At the r²SCAN level, CsAuGa2 (Cmcm) shows an unscreened intraband plasma energy of 3.42 eV, a minimum principal-axis bare plasma energy ħω_p,min of 1.22 eV, a lowest plasmon energy of 7.33 eV, a plasmonic figure of merit −ε′/ε″ at 633 nm of 0.23, an α_s (opaque sample) of 50 % and a light transmittance τ_v of a 10 nm layer of 44 %.
At the r2SCAN+rVV10 level, CsSbSiS4 (P21/m, No. 11) shows a valence-band separation E_v1 − E_v2 of 0.15 eV.
According to r²SCAN, Zr2NiIr2CuAl2 (P-4m2, No. 115) has a d_NN(Ir–Al) of 2.71 Å, a d_NN(Ni–Al) of 2.71 Å, a d_NN(Zr–Ir) of 2.71 Å, a d_NN(Zr–Ni) of 2.71 Å and a d_NN(Cu–Al) of 2.72 Å.
According to r2SCAN+U, the calcium lanthanum vanadium oxide Ca3LaV4O12 (Pm, No. 6) has a d_NN(V–O) of 1.87 Å, a d_NN(Ca–O) of 2.33 Å and a d_NN(La–O) of 2.40 Å.
At the HSE06 level, SrCaTi2Ge2O10 (P21, No. 4) shows a calculated E_g (direct) of 4.65 eV and a calculated fundamental gap including spin–orbit effects of 4.52 eV.
According to r²SCAN, ZnTiAs2O6 (Cm, No. 8) has a d_NN(As–O) of 1.80 Å, a d_NN(Ti–O) of 1.85 Å and a d_NN(Zn–O) of 1.92 Å.
According to r2SCAN+rVV10, C11H14Cl3NO6 (P21) has a m_h* along b of 35 mₑ and a hole mass 5° off the c-axis of 43 mₑ.
According to r²SCAN, Ca2Ge3O8 (C2/m, No. 12) has a formation energy per atom of -2.4 eV per atom.
According to r2SCAN+rVV10, the rubidium cerium protactinium selenide Rb3Ce2PaSe6 (C2/m, No. 12) has a N(E_F) including spin-orbit coupling of 0.65 per eV per atom.
According to r²SCAN, the strontium calcium copper oxide Sr2CaCu3O6 (P4/mmm, No. 123) has a stiffness coefficient c11 of 222 GPa, a stiffness coefficient c12 of 75.9 GPa, a stiffness coefficient c13 of 45.1 GPa, a stiffness coefficient c33 of 154 GPa, a stiffness coefficient c44 of 23.9 GPa and a stiffness coefficient c66 of 77.0 GPa.
According to r2SCAN+U, K2NiPuO6 (I4/mmm) has a size of the Ni NMR quadrupolar coupling C_Q of 15.2 MHz and a highest nuclear quadrupole resonance frequency of nickel of 7.62 MHz.
According to r²SCAN, Y4AsSe3 (I4/mmm, No. 139) has a plasma frequency of 5.03 eV, a square root of the mean-square Fermi velocity of 7.53 ×10⁵ m/s, a ρ_0λ product of 15.8 ×10⁻¹⁶ Ω m², a minimum unscreened plasma frequency of 3.64 eV, a highest plasma frequency ω_p in any direction of 5.59 eV and a ρλ product along the best axis of 13.1 ×10⁻¹⁶ Ω m².
According to r²SCAN, the francium gadolinium fluoride Fr2GdF6 (P-62m, No. 189) has a 5d orbital population per Gd atom (occupied states) of 0.9, a DOS-weighted average of E − E_F over occupied Gd 5d states of -2.03 eV, a 4f orbital population per Gd atom (occupied states) of 7.0, a DOS-weighted average of E − E_F over occupied Gd 4f states of -0.67 eV, a 2p orbital population per F atom (occupied states) of 5.6 and a DOS-weighted average of E − E_F over occupied F 2p states of -1.24 eV.
According to r2SCAN shifted to the HSE06 gap, TiSnO4 (I-4m2) has a refractive index extrapolated to infinite wavelength of 2.07, a high-frequency relative permittivity of 4.30, a refractive index at a wavelength of 589 nm of 2.14, an optical anisotropy Δn in the long-wavelength limit of 0.021, a 589 nm birefringence of 0.036 and an Abbe's number of 22.
According to r2SCAN shifted to the HSE06 gap, zinc silicate (R-3, No. 148) has an ordinary refractive index at 589 nm of 1.68 and a refractive index along the c axis at 589 nm of 1.70. Experiment gives it a refractive index of 1.691 (powder, at 589 nm, in the basal plane, grain immersion in white light) and a refractive index of 1.719 (powder, at 589 nm, along c, grain immersion in white light).
According to r²SCAN, the lead tantalum oxide PbTa4O11 (R32, No. 155) has an avg. Bader vol. (Pb) of 21.5 Å3, an avg. Bader vol. (Ta) of 8.9 Å3 and an avg. Bader vol. (O) of 13.3 Å3.